| formula | space group | experiment | method | cell volume per atom [Å3/atom] |
|---|---|---|---|---|
| scheelite SrWO4 | I41/a | - | DFT (r2SCAN) | 15 |
| SrCo4As12 | Im-3, No. 204 | - | revTPSS | 17 |
| CsNaCdS2 | I-4m2, No. 119 | - | DFT (r2SCAN) | 28 |
| Ti5CO2N2 | R-3m, No. 166 | - | DFT (r2SCAN) | 10 |
| NiSO4 | Cmcm, No. 63 | volume 10.68 Å³/atom (diffraction) | r2SCAN+U | 11 |
| Ba3Hf2O7 | I4/mmm, No. 139 | - | DFT (r2SCAN) | 16 |
| PdSeS | P212121 | - | vdW-DF3-opt2 | 20 |
| K4SeI2 | Cmce, No. 64 | - | r2SCAN+rVV10 | 46 |